Formula; Space group; System; Functional; Remark; Result; measured
triclinic ordered Ta0.5Nb1.5O5; P1, No. 1; -; PBEsol; -; "ρ_calc 6.129 g cm⁻³; nearest-neighbor distance averaged over all atoms 1.869 Å; unit-cell edge length a 4.881 Å; b lattice parameter 5.542 Å; lattice constant c 6.845 Å; average bond length from Nb to its 6 closest atoms 2.005 Å"; -
tetragonal TiS2; I-42d, No. 122; (110) face, film thickness 9.6 Å; HSE06; doubtful: the cells may differ in a second way, such as a distortion that only some of them made, so their differences needn't come from the stated change; calculated lowest direct band-gap energy E_dir 2.119 eV; -
rhombohedral ordered PbS0.8Te0.2; R-3m, No. 166; -; HSE03; -; calculated lowest direct band-gap energy E_dir 0.852 eV; -
monoclinic ordered CoGe0.5Si0.5; P2_1, No. 4; neutral vacancy on the cobalt sublattice (next to 6 Co, 3 Ge and 4 Si), 32 atoms per supercell, pure elements as reference; PBEsol; -; E_form 1.28 eV; -
tetragonal CrSi2; I4/mmm, No. 139; (110) face, film thickness 8.6 Å; PBEsol; doubtful; density of electronic states g(E) within roughly 0.2 eV on either side of the Fermi level 0.709 states/eV per atom; -
Li4Zn4As3P; P-43m; -; PBEsol; -; "directional harmonic mean hole mass ⟨1/mh*⟩⁻¹ 0.145 m0; Hill-averaged shear modulus GH 46.48 GPa; E_Hill 111.8 GPa; frequency of the highest optical mode at Γ in the computed cell 385.0 cm-1; E_mix (ref. LiZnP and LiZnAs, both F-43m) 3.441 meV/atom; ν_VRH 0.203"; -
Sn3Ge3N8; Imm2; Sb substituting for Ge (4-fold site), 1 in 6; PBEsol; -; "unit-cell edge length a 6.131 Å; b lattice parameter 6.270 Å; lattice constant c 8.727 Å; average bond length at the dopant site (4 nearest neighbors) 2.118 Å; atomic volume change ΔΩ/Ω0 3.205 %"; -
trigonal Sn2GeSe6; P-3m1, No. 164; tin-site antimony, 1/8 substitution; rev-vdW-DF2; doubtful: the average over energy may be far from the value at the Fermi level itself, and can even change the other way; density of electronic states g(E) within roughly 0.4 eV on either side of the Fermi level 0.274 states/eV per atom; -
orthorhombic HfTiN; Cmmm, No. 65; -; MACE-MPA-0 (machine-learned potential); without LO-TO splitting; highest Γ-point phonon frequency 568 cm-1; -
orthorhombic ordered Mg0.25Zn0.75O; Amm2, No. 38; (010) face, film thickness 4.0 Å; CHGNet 0.3.0 (machine-learned potential); -; specific surface energy 2.14 J/m2; -
In2TeSe; R3m; sheet, 2 layers; r²SCAN+D3(BJ); -; average electron effective mass 0.16 m0; -
wurtzite AlN; P63mc; (10-10) surface, 10.8 Å film; PBEsol; -; electron affinity (EA) 3.04 eV; AlN (P63mc): electron affinity 1.9 eV
ZrTiSiGe; P21/m; (010) surface, 7.4 Å film; revPBE; -; work function 3.58 eV; -
monoclinic CoFe; P2/c, No. 13; (001) face, film thickness 5.7 Å; PBEsol; -; "density of electronic states g(E) within roughly 0.2 eV on either side of the Fermi level 1.084 states/eV per atom; near-EF spin polarization -66.51 %; largest on-site spin moment 2.763 μ_B"; -
monoclinic Pt3PdGeSi3; Pm, No. 6; silicon-site arsenic (next to 1 Pd, 5 Pt and 2 Si), 1/12 substitution; PBEsol; -; "unit-cell edge length a 5.634 Å; b lattice parameter 3.612 Å; lattice constant c 6.003 Å; average bond length at the dopant site (8 nearest neighbors) 2.697 Å; atomic volume change ΔΩ/Ω0 0.970 %"; -
orthorhombic LaTe3; Cmcm, No. 63; free-standing 2D crystal, 1-layer; vdW-DF-C09; -; calculated band-gap energy 0.00 eV; bulk LaTe3 (Cmcm): band gap 0 eV (a metal, no gap)